GW (G0W0 from r²SCAN) predicts that a sulfur substitutional on oxygen (SO) (next to 4 Al) in orthorhombic magnesium aluminum oxide (MgAl2O4) (Cmcm, no. 63) (S doping level: 2.5%) has a calculated largest energy gap near the Fermi level of 7.395 eV and a calculated energy gap between occupied and unoccupied states of 7.395 eV.

When undoped BaZrO3 (Pm-3m) is measured, the band gap is 5.02 eV (powder, diffuse reflectance). r²SCAN gives Au substituting for Zr in BaZrO3 (I4/mcm) (1 in 8) a calculated largest energy gap near the Fermi level of 1.502 eV and a calculated energy gap between occupied and unoccupied states of 0.000 eV.